Relaxed structures from a DFT study of Rh on Sr's site in SrTiO3 (Pm-3m)

They can include metastable forms and reference structures, such as a clean host or a free molecule. Learned potentials proposed many of the starting structures, and made any amorphous part.

A periodic cell (O78RhSr25Ti26, atomic moments summing to 0.9 μB), relaxed in r2SCAN:
130
Lattice="11.72 3.9067 0 0 11.72 -3.9067 3.9067 0 11.72" pbc="T T T"
O 1.999 7.806 -2.019
Ti 1.907 9.805 -1.976
O 3.924 9.768 -2.007
Ti 5.825 9.78 -1.953
Ti 9.746 9.818 -1.953
O 5.884 11.729 -2.04
O 7.818 13.727 -2.043
Ti 9.78 13.682 -2.012
O 5.861 7.808 -1.873
O 7.82 9.74 -1.891
O 2.02 11.711 -1.82
O 9.733 11.714 -1.753
O 11.729 13.589 -1.837
O 2.253 1.938 0.002
O 5.737 2.045 -0.002
Sr 3.901 3.925 0
Sr 7.763 3.917 -0.006
Rh 11.008 4.616 0.002
O 6 5.799 -0.006
O 1.86 5.946 0.008
O 9.468 6.173 0.002
Sr 3.878 7.839 -0.006
Sr 7.719 7.909 0.001
Sr 11.715 7.859 -0.008
O 9.832 9.597 0.005
O 2.032 9.666 0.015
O 5.8 9.851 0.003
Sr 3.908 11.71 0.008
Sr 7.788 11.746 -0.003
Sr 11.729 11.731 0.002
O 9.671 13.875 -0.023
O 9.863 3.898 1.627
O 11.73 5.77 1.623
O 3.902 5.865 1.833
O 9.748 11.735 1.782
Ti 1.96 1.929 1.894
O 1.913 3.901 1.872
O 5.866 7.811 1.882
O 7.82 9.761 1.893
Ti 9.753 9.812 1.947
Ti 9.751 13.705 1.928
O 11.712 13.671 1.867
Ti 5.85 1.97 1.961
O 5.842 3.919 2.019
Ti 1.931 5.859 1.962
Ti 5.822 5.872 1.955
Ti 9.699 5.941 1.987
Ti 1.941 9.783 1.957
O 3.904 9.774 2.039
Ti 5.84 9.789 1.992
O 11.715 9.801 2.03
O 5.855 11.727 2.036
O 3.911 1.957 2.123
O 7.82 5.824 2.139
O 1.956 7.825 2.093
O 9.81 7.816 2.147
Sr 11.736 3.89 3.848
O 5.977 1.887 3.915
O 1.751 2.061 3.895
Sr 3.891 3.906 3.903
Sr 7.761 3.904 3.935
O 2.045 5.734 3.907
O 9.951 5.697 3.871
O 5.72 5.924 3.901
Sr 3.897 7.824 3.912
Sr 7.766 7.868 3.939
Sr 11.725 7.866 3.931
O 5.928 9.7 3.907
O 9.706 9.928 3.898
Sr 7.807 11.737 3.908
Sr 11.722 11.744 3.915
O 9.876 13.565 3.892
O 13.593 13.865 3.94
Sr 3.912 11.705 3.965
O 1.938 0.009 5.739
O 3.885 1.959 5.702
O 7.821 5.856 5.697
O 9.774 7.811 5.709
O 13.657 11.72 5.683
O 5.85 3.908 5.803
Ti 13.657 5.86 5.821
O 3.919 9.694 5.762
Ti 9.734 9.785 5.849
O 11.722 9.763 5.786
O 5.939 11.714 5.753
Ti 9.755 13.687 5.845
Ti 5.829 1.971 5.881
Ti 5.856 5.898 5.852
Ti 9.762 5.869 5.864
O 5.887 7.807 5.918
Ti 5.809 9.826 5.913
O 7.828 9.755 5.912
Ti 13.663 9.793 5.867
O 11.725 13.716 5.948
Ti 13.686 13.671 5.906
O 7.798 1.962 5.985
O 9.762 3.916 5.982
O 3.906 5.877 5.966
O 11.717 5.871 6.027
O 13.673 7.812 6.002
O 9.77 11.736 5.965
O 5.655 2.02 7.837
Sr 7.789 3.917 7.813
Sr 11.69 3.897 7.783
Sr 3.917 3.957 7.782
O 13.848 5.694 7.849
O 5.975 5.8 7.812
O 9.612 5.975 7.797
Sr 3.938 7.834 7.813
Sr 7.785 7.849 7.812
Sr 11.687 7.857 7.791
O 9.828 9.677 7.805
O 5.865 9.777 7.821
O 13.597 9.937 7.815
Sr 7.808 11.703 7.813
Sr 11.682 11.729 7.807
O 13.691 13.359 7.821
O 7.815 1.982 9.599
O 11.726 5.832 9.575
O 13.732 7.814 9.571
O 9.769 3.919 9.667
O 3.906 5.9 9.683
Ti 13.609 5.939 9.72
Ti 5.863 1.942 9.813
O 5.807 3.901 9.832
Ti 5.842 5.885 9.769
Ti 9.733 5.873 9.762
O 7.817 5.831 9.89
O 3.916 1.852 10.102
O 13.765 3.898 10.101

A periodic cell (O78RhSr25Ti26, charge +2, atomic moments summing to 1 μB), relaxed in r2SCAN:
130
Lattice="11.72 3.9067 0 0 11.72 -3.9067 3.9067 0 11.72" pbc="T T T"
O 9.671 11.746 -2.192
O 7.831 13.732 -2.051
O 7.813 9.643 -1.985
Ti 1.896 9.797 -2.018
Ti 5.806 9.755 -1.964
Ti 9.738 9.852 -1.982
O 1.928 11.718 -1.975
O 2.049 7.797 -1.885
O 3.904 9.842 -1.932
O 11.702 9.893 -1.948
O 5.936 11.713 -1.902
O 11.717 13.549 -1.884
Ti 9.761 13.742 -1.899
O 2.029 2.058 0.008
Sr 3.893 3.91 0.026
Sr 7.72 3.907 0.015
O 9.887 5.416 -0.007
O 1.962 5.768 -0.003
O 5.816 5.915 -0.019
Sr 3.874 7.816 -0.018
Sr 11.762 7.798 0.036
Sr 7.737 7.867 -0.002
O 5.865 9.706 -0.005
O 1.951 9.854 0.009
O 9.719 9.943 -0.029
Sr 3.898 11.715 -0.033
Sr 7.766 11.727 0.002
Sr 11.717 11.709 0.007
O 9.716 13.503 -0.002
O 9.698 7.785 1.711
Ti 1.9 1.902 1.889
Ti 5.832 1.947 1.949
O 5.809 3.91 1.892
O 7.827 5.817 1.862
Ti 5.859 5.866 1.934
O 1.872 7.816 1.858
Ti 1.934 9.743 1.874
O 3.885 9.707 1.94
Ti 9.747 9.745 1.908
O 11.701 9.697 1.922
Ti 5.83 9.771 1.945
O 5.781 11.725 1.893
O 11.702 13.748 1.947
O 3.915 1.895 1.989
Ti 1.946 5.834 1.952
Ti 9.778 5.829 1.992
O 3.898 5.92 1.969
O 11.721 5.961 2.006
O 5.901 7.816 1.996
O 7.791 9.811 1.979
O 7.795 13.61 2.008
Ti 9.74 13.656 1.954
O 2.009 3.913 2.058
O 9.809 11.713 2.054
O 9.775 3.909 2.253
Sr 3.914 7.768 3.839
Sr 3.905 11.72 3.811
Sr 11.657 11.672 3.841
O 1.943 1.855 3.917
O 5.908 2.012 3.899
Sr 3.907 3.89 3.872
Sr 7.765 3.919 3.914
Sr 11.729 3.901 3.89
O 5.891 5.828 3.89
O 9.733 6.034 3.893
Sr 7.789 7.822 3.878
Sr 11.711 7.816 3.883
O 9.774 9.641 3.879
O 5.775 9.821 3.923
O 13.637 9.912 3.918
Sr 7.803 11.706 3.857
O 13.689 13.522 3.935
O 9.797 13.763 3.902
O 9.669 3.916 5.733
O 13.549 7.825 5.738
O 3.892 2.044 5.828
O 3.889 5.744 5.817
Ti 13.655 5.837 5.782
Ti 5.835 5.899 5.846
O 5.636 7.853 5.802
O 7.802 9.593 5.82
Ti 9.759 9.764 5.833
O 9.602 11.723 5.756
Ti 13.571 13.539 5.766
Ti 9.708 13.68 5.847
Ti 5.839 1.971 5.855
O 5.931 3.92 5.903
O 11.707 5.774 5.864
Ti 9.745 5.877 5.851
O 7.793 6 5.865
O 9.883 7.824 5.944
Ti 13.67 9.712 5.853
Ti 5.908 9.82 5.862
O 11.714 9.928 5.867
O 6.167 11.73 5.873
O 11.73 13.502 5.911
O 1.997 0.005 5.992
O 3.898 10.213 5.98
O 13.867 11.758 6.077
Sr 11.643 3.906 7.729
O 5.768 1.903 7.828
Sr 7.776 3.919 7.773
Sr 3.924 3.952 7.754
O 9.767 5.776 7.803
O 5.833 5.913 7.805
O 13.707 6.024 7.832
Sr 7.793 7.813 7.812
Sr 11.658 7.85 7.771
O 13.675 9.592 7.813
O 5.919 9.673 7.818
O 9.733 9.839 7.796
Sr 7.797 11.715 7.843
Sr 11.628 11.684 7.83
O 9.714 13.609 7.79
O 13.801 14.123 7.81
Sr 3.952 7.849 7.855
O 13.511 3.908 9.617
O 7.808 2.154 9.716
O 5.626 3.863 9.703
O 7.795 5.687 9.74
Ti 13.568 6.004 9.668
O 9.642 7.795 9.687
Ti 5.885 1.92 9.771
O 9.936 3.906 9.813
Ti 9.691 5.845 9.755
Ti 5.806 5.855 9.768
O 11.732 6.021 9.796
O 3.899 1.518 9.892
O 13.858 7.781 9.977
Rh 14.876 3.909 10.974

A periodic cell (O36RhSr11Ti12, atomic moments summing to 1 μB), relaxed in r2SCAN with forces of up to 0.31 eV/Å left:
60
Lattice="3.9067 7.8133 3.9067 3.9067 3.9067 -7.8133 -3.9067 7.8133 -3.9067" pbc="T T T"
Ti 1.889 9.815 -9.821
Ti 1.874 13.626 -9.8
O 0.05 9.686 -9.663
O 2.012 11.721 -9.673
O 2.183 5.971 -7.812
O 2.025 9.716 -7.798
O -1.929 9.787 -7.817
Sr -0.021 11.705 -7.816
Sr 3.879 11.716 -7.821
O 2.043 13.719 -7.79
Ti 1.937 5.911 -5.852
O -1.873 7.81 -5.922
O 0.021 9.761 -5.884
Ti 1.899 9.753 -5.911
O 1.942 11.721 -5.892
Ti 1.91 13.668 -5.892
O 2.095 3.91 -5.825
O 1.975 7.821 -5.812
Ti -2.029 9.73 -5.831
O 3.95 9.817 -5.782
O 3.963 13.632 -5.777
O 1.981 15.621 -5.814
O 3.943 5.935 -5.706
O -1.853 5.849 -3.912
O 1.902 5.854 -3.909
Sr -0.061 7.829 -3.91
Sr 3.873 7.826 -3.895
O 6.049 9.684 -3.891
O -1.915 9.8 -3.899
O 1.929 9.788 -3.904
Sr -0.044 11.708 -3.928
Sr 3.6 11.722 -3.91
Rh 6.438 11.729 -3.875
O 1.935 13.646 -3.914
Sr 3.876 15.609 -3.911
O 0.041 2.044 -2.066
O 3.974 13.633 -2.051
Ti 1.905 5.847 -1.982
O 3.92 5.891 -1.992
O 1.985 7.82 -1.969
Ti 1.888 9.753 -1.975
O 3.962 9.795 -1.994
O 0.03 13.59 -2.026
O 2.015 3.923 -1.925
O 0.022 5.856 -1.928
Ti 5.853 9.704 -1.906
O 0.011 9.777 -1.95
O 1.99 11.707 -1.907
Ti 1.864 13.71 -1.936
Sr 0.008 3.914 -0.042
O 1.954 5.905 0.016
Sr 3.888 7.792 0.019
O 1.95 9.707 0.005
Sr -0.001 11.728 -0.038
Sr 3.888 11.729 -0.032
O 1.959 3.914 1.931
Ti 1.932 5.788 1.922
Ti 1.946 9.842 1.908
O 1.976 11.716 1.899
O 2.097 7.814 1.998

A periodic cell (O36RhSr11Ti12, charge +1), relaxed in r2SCAN with forces of up to 0.10 eV/Å left:
60
Lattice="3.9067 7.8133 3.9067 3.9067 3.9067 -7.8133 -3.9067 7.8133 -3.9067" pbc="T T T"
Ti 1.914 9.817 -9.802
Ti 1.919 13.614 -9.794
Sr 3.912 7.748 -7.805
Sr -0.041 7.834 -7.79
O 1.998 9.865 -7.797
Sr 0.025 11.718 -7.806
Sr 3.865 11.721 -7.849
O 2.003 13.563 -7.791
O 1.864 7.776 -6.019
O 1.858 15.657 -6.017
Ti 5.805 9.642 -5.911
Ti 1.935 9.756 -5.901
O 0.022 9.896 -5.878
O 0.006 13.557 -5.88
Ti 1.92 13.69 -5.887
Ti 1.982 5.818 -5.846
O 3.941 6.015 -5.775
O -1.674 7.808 -5.77
O 3.94 9.614 -5.812
Ti -1.94 9.704 -5.823
O 2.092 11.717 -5.757
O 3.943 13.817 -5.797
O 3.939 17.426 -5.77
O 2.046 3.906 -5.585
Sr 0.04 11.691 -3.954
O 1.934 5.986 -3.888
Sr 0.006 7.8 -3.88
Sr 3.859 7.785 -3.87
O 1.938 9.647 -3.909
O -1.865 9.922 -3.874
O 5.992 10.111 -3.9
Sr 3.852 11.72 -3.902
O 5.996 13.324 -3.901
O 1.903 13.792 -3.898
O 1.905 17.438 -3.877
O 1.796 3.866 -2.054
O 1.799 11.752 -2.056
Ti 1.911 5.826 -1.97
O -1.995 7.811 -2.001
Ti 1.927 9.759 -1.988
O 3.924 9.884 -2.006
O 3.94 13.533 -2.008
O 0.026 5.963 -1.902
O 0.025 9.666 -1.912
Ti 5.872 9.822 -1.918
Ti 1.983 13.707 -1.936
O -1.772 3.883 -1.78
O 2.063 7.812 -1.817
O -1.774 11.739 -1.775
O 0.011 14.013 -1.819
O 2.013 5.705 0.03
Sr 3.912 7.812 -0.047
O 2.018 9.909 0.025
Sr 3.923 11.737 -0.044
Sr 0.001 11.777 0.002
O 2.053 13.52 0.029
O 1.821 7.81 1.814
Ti 1.897 9.883 1.892
O 3.918 9.418 2.088
Rh 3.186 7.806 3.182

A periodic cell (O36RhSr11Ti12, charge +3), relaxed in HSE06 with forces of up to 0.27 eV/Å left:
60
Lattice="3.9067 7.8133 3.9067 3.9067 3.9067 -7.8133 -3.9067 7.8133 -3.9067" pbc="T T T"
Ti 1.852 9.832 -9.824
Ti 1.868 13.624 -9.773
O 1.889 11.728 -9.689
Sr 3.839 11.728 -7.872
Sr 3.865 7.765 -7.831
O 1.995 9.761 -7.779
Sr -0.018 11.694 -7.839
O 1.979 13.685 -7.785
Sr 3.862 15.687 -7.832
O 2.462 3.907 -6.332
O 1.807 7.745 -5.907
O -1.638 7.828 -5.885
O 3.925 9.57 -5.854
Ti 5.758 9.629 -5.932
Ti 1.914 9.793 -5.926
O 0.01 9.912 -5.887
O 0.012 13.518 -5.903
Ti 1.863 13.646 -5.902
Ti 5.744 13.801 -5.944
O 1.792 15.697 -5.921
Ti 1.944 5.916 -5.84
O 3.971 6.108 -5.813
O 2.095 11.722 -5.85
O 3.914 13.857 -5.828
O 3.965 17.364 -5.782
Ti -1.927 9.71 -5.741
O 5.644 11.718 -5.725
Rh 6.926 11.716 -4.325
O 1.968 5.683 -3.978
O 1.889 2.048 -3.927
O -1.835 5.821 -3.87
Sr -0.024 7.825 -3.854
Sr 3.835 7.795 -3.875
O -1.815 9.804 -3.87
O 1.94 9.762 -3.907
O 5.94 9.954 -3.942
Sr 0.006 11.689 -3.939
Sr 3.751 11.736 -3.888
O 5.938 13.483 -3.935
O 1.835 13.72 -3.856
Sr 3.857 15.654 -3.908
O 2.105 7.791 -1.998
Ti 1.877 9.771 -2
O 3.959 10.015 -2.001
O 3.944 13.456 -1.992
O 1.747 3.845 -1.892
O -1.731 3.863 -1.905
Ti 1.88 5.825 -1.945
O 0.063 5.987 -1.922
O 0.057 9.638 -1.888
Ti 5.79 9.718 -1.902
O -1.71 11.766 -1.911
O 1.739 11.783 -1.942
Ti 1.992 13.742 -1.918
O -0.056 14.239 -1.628
O 2.049 5.889 0.034
Sr 3.877 7.807 0
O 2.055 9.731 0.045
Sr 3.853 11.749 0.002
O 3.859 9.218 2.282

A periodic cell (O36RhSr11Ti12, charge +2, net moment 1 μB), relaxed in HSE06 with forces of up to 0.11 eV/Å left:
60
Lattice="3.9067 7.8133 3.9067 3.9067 3.9067 -7.8133 -3.9067 7.8133 -3.9067" pbc="T T T"
Ti 1.864 9.833 -9.844
O 1.927 11.731 -9.776
Ti 1.897 13.61 -9.816
O 0.038 9.637 -9.671
O 2.123 7.766 -9.586
O 2.122 15.683 -9.589
Sr 3.83 11.728 -7.878
Sr 3.886 7.742 -7.821
O 1.992 9.856 -7.772
Sr 0.006 11.707 -7.793
O 1.985 13.596 -7.781
Sr 3.883 15.699 -7.823
O 1.857 7.769 -6.012
Ti 5.752 9.636 -5.954
O 5.723 11.72 -5.978
Ti 5.744 13.805 -5.963
O 1.863 15.687 -6.013
Ti 1.917 9.735 -5.942
O 0.008 9.889 -5.869
O 0.002 13.585 -5.872
Ti 1.875 13.669 -5.927
Ti 1.988 5.787 -5.814
O 3.939 6.011 -5.776
O -1.655 7.826 -5.761
O 3.928 9.626 -5.804
Ti -1.918 9.678 -5.819
O 2.062 11.732 -5.77
O 3.93 13.814 -5.797
O 2.039 3.915 -5.55
Rh 7.065 11.71 -4.642
Sr 0.03 11.688 -3.971
O -1.871 5.732 -3.854
O 1.93 5.979 -3.886
Sr 0.011 7.797 -3.889
Sr 3.829 7.782 -3.863
O 1.929 9.68 -3.89
O -1.884 9.917 -3.86
O 6.004 10.218 -3.898
Sr 3.806 11.715 -3.913
O 6.009 13.228 -3.895
O 1.887 13.798 -3.865
Sr 3.851 15.652 -3.911
O 1.889 17.45 -3.862
O 1.785 3.871 -2.032
Ti 1.857 5.811 -1.978
Ti 1.876 9.749 -2.018
O 3.936 9.894 -2.005
O 1.782 11.785 -2.027
O 3.933 13.54 -2.006
Ti 2.02 13.706 -1.985
O 0.028 5.957 -1.901
O 0.017 9.688 -1.908
Ti 5.817 9.814 -1.878
O 2.033 7.832 -1.834
O -0.005 14.13 -1.795
Sr 3.888 7.807 -0.09
O 1.995 5.726 0.036
O 2.004 9.905 0.036
Sr 3.89 11.744 -0.045
O 3.903 9.319 2.116

A periodic cell (O36RhSr11Ti12, charge +1), relaxed in HSE06 with forces of up to 0.21 eV/Å left:
60
Lattice="3.9067 7.8133 3.9067 3.9067 3.9067 -7.8133 -3.9067 7.8133 -3.9067" pbc="T T T"
O 2.027 11.692 -9.657
O 0.029 9.682 -9.629
Sr 0.004 11.694 -7.859
O 1.786 13.755 -7.851
Rh 3.184 4.641 -7.821
O 2.072 9.659 -7.798
O 3.925 5.733 -6.234
O 0.031 9.75 -5.986
O 1.959 11.709 -5.955
O 3.937 13.643 -6.024
Ti 1.951 9.798 -5.944
Ti 1.879 13.674 -5.878
Ti 5.846 9.742 -5.769
Ti -1.927 9.754 -5.815
O 3.944 9.819 -5.781
O 0.06 5.811 -5.74
Ti 1.887 5.923 -5.743
O 2.023 7.788 -5.736
O 0.025 13.66 -5.75
O 1.968 15.61 -5.745
O 6.001 11.714 -5.493
O 1.833 2.091 -3.903
O 2.123 5.697 -3.943
O -1.977 5.891 -3.906
Sr -0.02 7.82 -3.899
Sr 3.898 7.836 -3.866
O 5.909 9.497 -3.904
O -1.663 9.71 -3.909
O 1.876 9.853 -3.892
Sr 0.004 11.723 -3.917
Sr 3.86 11.736 -3.907
O 2.076 13.568 -3.913
O 5.743 13.792 -3.913
Sr 3.868 15.643 -3.921
O 6.011 11.712 -2.315
O 1.986 7.796 -2.08
O 0.03 13.594 -2.07
O 2.045 15.605 -2.09
Ti -2.029 5.935 -2.048
O 0.047 5.857 -2.041
Ti 5.855 9.743 -1.981
Ti -1.939 9.756 -2.021
Ti 1.954 9.784 -2.027
O 3.948 9.8 -2.044
Ti 1.87 13.715 -1.956
Ti 1.908 5.87 -1.87
O 1.943 3.893 -1.836
O 0.025 9.761 -1.802
O 1.98 11.688 -1.848
O 0.025 1.816 -1.598
Sr -0.023 11.732 -0.051
Sr -0.008 3.945 -0.019
O 1.887 6.02 0.021
Sr -0.042 7.81 -0.049
Sr 3.931 7.799 0.035
O 2.137 9.595 0.036
Sr 3.87 11.75 -0.004
O 1.923 3.885 1.833
Ti 1.876 9.834 1.825
O 2.019 11.674 1.834

A periodic cell (O36RhSr11Ti12, net moment 1 μB), relaxed in HSE06 with forces of up to 0.13 eV/Å left:
60
Lattice="3.9067 7.8133 3.9067 3.9067 3.9067 -7.8133 -3.9067 7.8133 -3.9067" pbc="T T T"
O 0.037 9.678 -9.634
O 2.043 11.688 -9.649
Sr -0.016 11.711 -7.871
Rh 3.225 4.599 -7.822
O 2.075 9.655 -7.798
O 1.791 13.75 -7.846
O 3.95 5.751 -6.2
O 0.044 9.758 -5.984
O 1.971 11.708 -5.952
O 3.928 13.638 -6.04
Ti 1.944 9.795 -5.938
Ti 1.89 13.681 -5.883
Ti 5.782 13.749 -5.911
Ti 1.873 5.924 -5.828
Ti -1.947 9.743 -5.812
O 3.947 9.806 -5.784
Ti 5.851 9.757 -5.782
O 0.027 13.651 -5.755
O 0.047 5.8 -5.717
O 2.029 7.798 -5.715
O 1.965 15.597 -5.739
O 5.982 11.684 -5.53
O 2.118 5.709 -3.956
O 1.85 2.079 -3.903
O -1.975 5.895 -3.907
Sr -0.001 7.811 -3.907
Sr 3.887 7.824 -3.879
O 5.895 9.477 -3.904
O -1.642 9.717 -3.911
O 1.886 9.856 -3.88
Sr 0.007 11.72 -3.919
Sr 3.863 11.74 -3.906
O 2.077 13.562 -3.908
O 5.591 13.934 -3.911
Sr 3.84 15.673 -3.92
O 5.992 11.688 -2.275
Ti -2.028 5.934 -2.051
O 1.995 7.793 -2.073
O 0.035 13.582 -2.072
O 2.049 15.602 -2.091
O 0.053 5.856 -2.05
Ti -1.961 9.757 -2.024
Ti 1.945 9.782 -2
O 3.953 9.788 -2.033
Ti 5.849 9.76 -1.992
Ti 1.875 13.71 -1.95
Ti 1.915 5.856 -1.903
O 1.952 3.89 -1.845
O 0.043 9.757 -1.794
O 1.986 11.689 -1.835
O 0.051 1.836 -1.633
Sr -0.015 3.947 -0.021
O 1.895 6 0.013
Sr -0.02 7.811 -0.041
Sr 3.909 7.81 0.038
Sr -0.019 11.717 -0.039
Sr 3.88 11.739 -0.004
O 2.134 9.598 0.055
O 1.937 3.872 1.83
O 2.037 11.685 1.813

A periodic cell (O36RhSr11Ti12, charge -1), relaxed in HSE06 with forces of up to 0.13 eV/Å left:
60
Lattice="3.9067 7.8133 3.9067 3.9067 3.9067 -7.8133 -3.9067 7.8133 -3.9067" pbc="T T T"
Ti 1.876 9.8 -9.827
Ti 1.862 13.634 -9.815
O 0.075 9.678 -9.668
O 2.147 5.973 -7.812
O -1.915 9.735 -7.816
O 2.03 9.735 -7.791
Sr -0.007 11.703 -7.816
Sr 3.872 11.71 -7.807
O 2.042 13.703 -7.785
Ti 1.93 5.848 -5.872
O -1.855 7.807 -5.897
Ti 1.887 9.731 -5.91
Ti 5.832 9.742 -5.874
O 0.045 9.755 -5.887
O 1.935 11.727 -5.88
O 0.034 13.713 -5.893
Ti 1.897 13.688 -5.9
O 1.992 7.824 -5.832
Ti -2.032 9.721 -5.848
O 3.97 9.816 -5.794
O 3.982 13.634 -5.792
O 1.997 15.625 -5.839
O 2.132 3.909 -5.732
O 3.972 5.951 -5.724
O -1.844 5.835 -3.909
O 1.936 5.903 -3.897
Sr -0.05 7.813 -3.919
Sr 3.864 7.834 -3.91
O 6.023 9.682 -3.896
O -1.886 9.812 -3.905
O 1.932 9.755 -3.89
Sr -0.074 11.715 -3.927
Sr 3.491 11.723 -3.912
Rh 6.197 11.734 -3.879
O 1.941 13.679 -3.908
Sr 3.862 15.599 -3.926
O 0.07 2.047 -2.051
O -1.905 3.897 -1.987
O 2.028 3.922 -1.97
Ti 1.899 5.841 -1.979
Ti 1.872 9.753 -1.952
O 3.985 9.802 -1.979
O -1.919 11.735 -1.966
O 0.054 13.598 -2.015
O 4 13.629 -2.023
O 0.049 5.856 -1.932
O -1.872 7.814 -1.877
O 1.994 7.827 -1.926
O 0.035 9.769 -1.938
Ti 5.843 9.757 -1.932
O 1.973 11.712 -1.925
Ti 1.848 13.718 -1.928
Sr -0.001 3.906 -0.029
O 1.975 5.846 0.007
Sr 3.887 7.804 0.002
O 1.968 9.766 0.004
Sr -0.016 11.73 -0.022
Sr 3.863 11.722 -0.023
O 2.122 7.815 1.882
Ti 1.943 9.793 1.935

A periodic cell (O36RhSr11Ti12, charge +3, net moment 2 μB), relaxed in HSE06 with forces of up to 0.13 eV/Å left:
60
Lattice="3.9067 7.8133 3.9067 3.9067 3.9067 -7.8133 -3.9067 7.8133 -3.9067" pbc="T T T"
O 0.025 9.741 -9.651
O 2.049 11.709 -9.667
O 1.765 13.744 -7.892
O 2.055 9.68 -7.804
Sr 0.001 11.678 -7.788
O 3.935 5.573 -6.426
O 0.04 9.698 -5.997
O 1.922 11.704 -5.95
O 3.955 13.585 -6.015
Ti 1.967 9.8 -5.943
O 2.109 7.764 -5.775
Ti 5.827 9.606 -5.754
O 3.957 9.893 -5.797
O 0.03 13.685 -5.769
Ti 1.873 13.658 -5.832
O 2.002 15.607 -5.763
O 0.031 5.867 -5.732
Ti 1.815 5.936 -5.72
Ti -1.877 9.788 -5.738
O 6.118 11.706 -5.355
O 2.13 5.677 -3.967
Sr -0.015 3.951 -3.898
O -1.993 5.903 -3.908
Sr 0.006 7.836 -3.88
O 5.891 9.463 -3.925
O -1.629 9.713 -3.927
O 1.873 9.832 -3.894
Sr 0.027 11.737 -3.911
Sr 3.8 11.725 -3.904
Rh 7.051 12.472 -3.928
O 2.055 13.582 -3.929
O 5.728 13.799 -3.925
Sr 3.834 15.675 -3.907
Sr 3.893 7.81 -3.837
O 5.948 11.733 -2.4
O 1.949 7.785 -2.078
O 3.935 9.775 -2.062
O 0.006 13.559 -2.063
O 1.968 15.602 -2.101
O 0.041 5.83 -2.044
Ti -2.024 5.964 -2.043
Ti 2.035 9.816 -2.032
O 1.957 3.864 -1.86
Ti -1.8 9.733 -1.934
Ti 5.881 9.706 -1.939
O 2 11.677 -1.854
Ti 1.831 13.76 -1.919
Ti 1.909 5.908 -1.849
O 0.011 9.797 -1.78
O -0.004 1.862 -1.532
O 5.743 9.897 -0.059
Sr -0.004 4.012 -0.046
O 1.896 6.016 0.013
Sr -0.02 7.79 -0.023
Sr 3.949 7.794 0.016
O 2.162 9.578 0.044
Sr -0.008 11.765 -0.016
O 1.829 3.861 1.804
Ti 1.866 9.908 1.79
O 1.973 11.7 1.813

A periodic cell (O36RhSr11Ti12, charge +3), relaxed in DD-RSH-CAM with forces of up to 0.11 eV/Å left:
60
Lattice="3.9067 7.8133 3.9067 3.9067 3.9067 -7.8133 -3.9067 7.8133 -3.9067" pbc="T T T"
Ti 1.857 9.83 -9.822
Ti 1.872 13.621 -9.769
O 1.91 11.727 -9.688
Sr 3.834 11.727 -7.879
Sr 3.864 7.766 -7.839
O 1.988 9.766 -7.777
Sr -0.008 11.693 -7.824
O 1.974 13.68 -7.786
Sr 3.872 15.687 -7.837
O 1.827 7.746 -5.913
O -1.644 7.827 -5.88
O 3.918 9.583 -5.857
Ti 5.751 9.636 -5.932
Ti 1.918 9.796 -5.921
O 0.008 9.893 -5.879
O 0.01 13.537 -5.896
Ti 1.865 13.644 -5.9
Ti 5.738 13.798 -5.946
O 1.809 15.693 -5.926
Ti 1.954 5.921 -5.843
O 3.971 6.087 -5.814
O 2.08 11.722 -5.849
O 3.908 13.847 -5.832
O 3.97 17.382 -5.79
Ti -1.914 9.707 -5.731
O 5.628 11.721 -5.711
Rh 6.903 11.715 -4.329
O 1.974 5.688 -3.983
O 1.898 2.047 -3.936
O -1.835 5.828 -3.871
Sr 3.828 7.785 -3.869
O -1.819 9.802 -3.868
O 1.945 9.761 -3.903
O 5.943 9.957 -3.948
Sr 0.018 11.683 -3.942
Sr 3.747 11.736 -3.876
O 5.944 13.482 -3.942
O 1.847 13.721 -3.854
Sr 3.854 15.667 -3.912
Sr -0.014 7.824 -3.847
O 6.335 11.719 -2.437
O 2.088 7.793 -1.994
Ti 1.879 9.771 -2
O 3.963 9.99 -1.997
O 3.947 13.479 -1.992
O 1.762 3.844 -1.897
O -1.746 3.858 -1.907
Ti 1.886 5.826 -1.944
O 0.067 5.969 -1.922
O 0.055 9.654 -1.892
Ti 5.799 9.71 -1.903
O -1.731 11.771 -1.911
O 1.759 11.783 -1.942
Ti 2.003 13.748 -1.913
O -0.072 14.239 -1.633
O 2.04 5.885 0.034
Sr 3.883 7.802 0.007
O 2.048 9.728 0.044
Sr 3.846 11.76 -0.001
O 3.847 9.217 2.277

A periodic cell (O36RhSr11Ti12, charge +2, net moment 1 μB), relaxed in DD-RSH-CAM:
60
Lattice="3.9067 7.8133 3.9067 3.9067 3.9067 -7.8133 -3.9067 7.8133 -3.9067" pbc="T T T"
Ti 1.874 9.835 -9.834
O 1.941 11.728 -9.761
Ti 1.905 13.61 -9.808
O 0.036 9.647 -9.675
O 2.11 7.759 -9.6
O 2.109 15.688 -9.603
Sr 3.823 11.727 -7.885
Sr 3.881 7.74 -7.825
O 1.986 9.844 -7.773
Sr 0.01 11.707 -7.79
O 1.98 13.606 -7.781
Sr 3.879 15.703 -7.828
O 1.869 7.767 -6.001
Ti 5.746 9.64 -5.96
O 5.723 11.721 -5.976
Ti 5.739 13.801 -5.967
O 1.867 15.686 -6.002
Ti 1.92 9.735 -5.934
O 0.009 9.875 -5.865
O 0 13.594 -5.869
Ti 1.88 13.674 -5.918
Ti 1.996 5.787 -5.809
O 3.939 5.996 -5.778
O -1.661 7.822 -5.77
O 3.925 9.636 -5.813
Ti -1.912 9.681 -5.812
O 2.049 11.731 -5.781
O 3.927 13.805 -5.804
O 2.031 3.912 -5.556
Rh 7.057 11.71 -4.65
Sr 0.033 11.685 -3.968
O -1.875 5.742 -3.856
O 1.934 5.964 -3.885
Sr 0.015 7.797 -3.886
Sr 3.831 7.778 -3.86
O 1.932 9.69 -3.893
O -1.886 9.9 -3.86
O 6.001 10.219 -3.907
Sr 3.799 11.717 -3.905
O 6.007 13.226 -3.9
O 1.893 13.788 -3.866
Sr 3.85 15.658 -3.909
O 1.895 17.458 -3.861
O 1.795 3.868 -2.019
Ti 1.865 5.814 -1.974
Ti 1.885 9.757 -2.013
O 3.934 9.885 -1.999
O 1.791 11.784 -2.022
O 3.934 13.547 -2
Ti 2.027 13.716 -1.972
O 0.026 5.945 -1.908
O 0.017 9.696 -1.914
Ti 5.831 9.822 -1.871
O 2.023 7.831 -1.848
O -0.015 14.133 -1.798
Sr 3.897 7.81 -0.097
O 1.986 5.737 0.033
O 1.996 9.894 0.033
Sr 3.892 11.75 -0.046
O 3.897 9.315 2.114
